Computed values

In experiments on unstrained Mg2GeO4 (Fd-3m), the highest zone-centre phonon is 777 cm⁻¹ (powder, Raman). Within DFT-PBEsol, spinel magnesium orthogermanate (+2.4% uniaxial strain along [001]) (remark: without LO-TO splitting) is found to have a highest-frequency Γ mode without LO–TO splitting of 736 1/cm.
trigonal BaRh₂O₆ (P-31m) (on the lattice of CaRh2O6) was studied in DFT-r2SCAN (remark: without LO-TO splitting), where its highest-frequency Γ mode without LO–TO splitting equals 724 1/cm.
KNaCa2Br6 (R3) was studied in DFT-PBEsol (remark: without LO-TO splitting), where its highest-frequency Γ mode without LO–TO splitting equals 203 1/cm.
Within DFT-HSE06, trigonal Rb₂LaAgI₆ (P-3m1) (remark: without LO-TO splitting) is found to have a highest-frequency Γ mode without LO–TO splitting of 146 1/cm.